B2 LuMg (Pm-3m); PET-MAD-S 1.6 (machine-learned potential); bulk modulus B 45 GPa
rock-salt LaS (Fm-3m); DFT (PBEsol) (remark: without LO-TO splitting); highest Γ-point phonon frequency 268 cm^-1
cubic Li3Bi, -2.25% [111] uniaxial strain; PET-OMat-S (machine-learned potential); V/N 18.6 Å³/atom
TiRuTe (F-43m), +4.5% biaxial strain in the (111) plane; DFT (PBE); electron effective mass 0.72 m_e
Ag (Fm-3m); GFN1-xTB (tight binding); V/N 18.9 Å³/atom [experiment: volume 17.05 Å³/atom (293 K, diffraction)]
Fe4 Pb2 Sr1 (I4/mcm); DFT (PBE); a-axis lattice constant 8.402 Å; unit cell dimension c 7.965 Å
S6 Se2 Ti1 W3 (Imm2); PBE+D3(BJ); calculated VBM–CBM gap 0.00 eV
WMoSe4, sheet; DFT (r2SCAN); ionization energy 5.45 eV